Simulation summary

[PBEsol] HfZr5Au2Ag [Fmm2]: volume = 20.4 Å^3/atom
[PBEsol] body-centered cubic lithium metal: volume = 20.1 Å^3/atom; vs experiment: volume = 21.61 Å³/atom (293 K, diffraction)
[r2SCAN] cubic KBiHfTiO₆ [F4̄3m]: volume = 12.7 Å^3/atom
[r2SCAN] rhombohedral AlCdInO₄ [R3m]: volume = 12.2 Å^3/atom
[SevenNet-0 (machine-learned potential)] tetragonal Sb₂POF [P4/nmm]: volume = 17.8 Å^3/atom
[SevenNet-l3i5 (machine-learned potential)] cubic La₂FeAlO₆ [Fm3̄m], pressurized to 6 GPa: volume = 11.2 Å^3/atom
[r2SCAN] orthorhombic HfZrV₂Si₄ [Pmm2]: volume = 15.6 Å^3/atom
[MACE-MPA-0+D3(BJ) (machine-learned potential)] tetragonal YPaO₄ [I4₁/amd], biaxial ε∥ = +4.5%, (001) plane: volume = 13.8 Å^3/atom
[vdW-DF] α-Sr₂CrO₄ (remark: not the ground state): volume = 13.7 Å^3/atom; vs experiment: Sr2CrO4 (Pna21): volume = 14.80 Å³/atom (diffraction)
[r²SCAN+D3(BJ)-ATM] orthorhombic Ag₃Zn₃Ge₂ [Pmm2]: volume = 16.3 Å^3/atom
[PET-OMat-S (machine-learned potential)] CdHgTe2 [R3m]: volume = 36.7 Å^3/atom
[PBEsol] 2H-germanium carbide, pressurized to 3 GPa: volume = 11.7 Å^3/atom
[PET-OMat-S (machine-learned potential)] Ba2TiTaO6 [P4/mmm], +1.6% uniaxial strain along [001]: volume = 13.8 Å^3/atom
[PBE+D3(BJ)] Ti2SSe3 [P3m1]: volume = 19.9 Å^3/atom
[PBEsol] rock-salt titanium carbide, pressurized to 7.5 GPa: volume = 9.6 Å^3/atom; vs experiment: TiC (Fm-3m) at ambient pressure: volume = 10.13 Å³/atom (diffraction)
[PET-MAD-S 1.6 (machine-learned potential)] cubic AuAgZn₂ [Fm3̄m]: volume = 15.6 Å^3/atom; vs experiment: volume = 15.60 Å³/atom (diffraction)